Calculated properties

HfS3 [P21/m], Te substituting for Hf, 25% Te | HSE06+D3 (remark: doubtful: the cells may differ in a second way, such as a distortion that only some of them made, so their differences needn't come from the stated change) | calculated max. energy gap near EF 1.726 eV | calculated electronic gap between occupied and empty levels 1.726 eV; vs measured: undoped HfS3 (P21/m): band gap = 1.95 eV
InPt₂Hf₂Sb [Fdd2] | rMGGAC | calculated max. energy gap near EF 0.887 eV | calculated electronic gap between occupied and empty levels 0.887 eV